First-principles data

According to optPBE-vdW, Cu2CrBr6 (space group R3) has a volume of 26.9 Å³ per atom.
At the PET-OMAD-S (machine-learned potential) level, rock-salt PbSe (space group Fm-3m) (at 2 GPa) shows a volume of 27.4 Å³ per atom. Measurements on PbSe (Fm-3m) at ambient pressure find a volume of 28.45 Å³/atom (120 K, diffraction).
According to PBEsol, AgHfMgTi (space group P4mm, #99) has a volume of 18.8 Å³ per atom.
At the PBEsol level, I₆RbTa (space group R3̄m, #166) (remark: doubtful: it relaxed to a cell whose proportions differ from the given one's by over 8%) shows a volume of 41.7 Å³ per atom.
At the PBEsol level, AgMo (space group Pmma, #51) shows a volume of 15.8 Å³ per atom.
According to PBEsol, Co₇CuMoTa₃ (space group P3m1, #156) has a volume of 12.2 Å³ per atom.
According to optPBE-vdW, Au₃Sb₄Sr₂Zr (space group P4̄m2, #115) has a volume of 27.1 Å³ per atom.
According to PBEsol, Al₈Ni₃Rh₃Ru₂ (space group P4/mmm, #123) has a volume of 12.7 Å³ per atom.
According to PBEsol, LaSSe₂Yb (space group Cmc2₁, #36) (+1.5% uniaxial strain along [010]) has a volume of 25.1 Å³ per atom.
According to vdW-DF3-opt2, CGa₄I₆O (space group R3m, #160) (at 1 GPa) has a volume of 32.2 Å³ per atom.
According to SOGGA, Lu₂O₅Sr₂ (space group P4/mmm, #123) has a volume of 15.8 Å³ per atom.
At the PET-OMat-S (machine-learned potential) level, Sr4Ni3P (space group Pmm2) shows a volume of 26.0 Å³ per atom.
According to PBEsol, PbHgZnTe3 (space group I4mm) (at 2 GPa) has a volume of 26.9 Å³ per atom.
According to r2SCAN+D3(BJ), C₁₀H₁₂N₄O₅S (space group P1, #1) has a volume of 9.2 Å³ per atom. Experiment gives it a volume of 9.57 Å³/atom (293 K, diffraction).
At the PBEsol level, As₂NNi₂Sr₂ (space group C2/m, #12) (-1% uniaxial strain along [001]) shows a volume of 18.1 Å³ per atom.
According to vdW-DF2, Fe₃RuZn₄ (space group P4/mmm, #123) has a volume of 14.2 Å³ per atom.